Calculated properties

DFT (PBEsol) predicts that NiAs-type NiS (under uniaxial strain of -2.4% in the [1-100] direction, other dimensions fixed) has a density of states N(E) averaged over approximately EF ± 0.2 eV of 0.596 states/eV per atom, an orientationally averaged unscreened plasma frequency of 4.710 eV, a product of resistivity and electron mean free path, averaged over directions of 10.43 10⁻¹⁶ Ω m², an E_strained − E_unstrained of 4.860 meV atom⁻¹ and a σ (uniaxial, tension positive) of -5.313 GPa. PET-OMAD-S (machine-learned potential) gives tetragonal NbP (space group I41md) (under 12 GPa pressure) a K0 of 231 GPa. As measured, NbP (I41md) at ambient pressure has a bulk modulus of 207 GPa (synchrotron XRD in a diamond anvil cell). DFT (PBE) gives Li3Sb (space group Fm-3m) (-0.8% uniaxial strain along [110]) an atomic volume of 17.6 Å^3/atom. Experimentally, unstrained Li3Sb (Fm-3m) has a volume of 17.64 Å³/atom (diffraction). DFT-LDA gives trigonal Al2GaPSb2 (space group P3m1) (cell parameters taken from GaAl2PAs2) a density of states N(E) averaged over approximately EF ± 0.2 eV of 0.054 states/eV per atom.